EuMg3(BF4)8 [P-1] / r2SCAN+rVV10 / volume: 11.3 Å³ per atom
CeCo2Si2 [I4/mmm], no spin / r2SCAN / volume: 14.9 Å³ per atom [experiment: CeCo2Si2 (I4/mmm): volume 15.34 Å³/atom (diffraction)]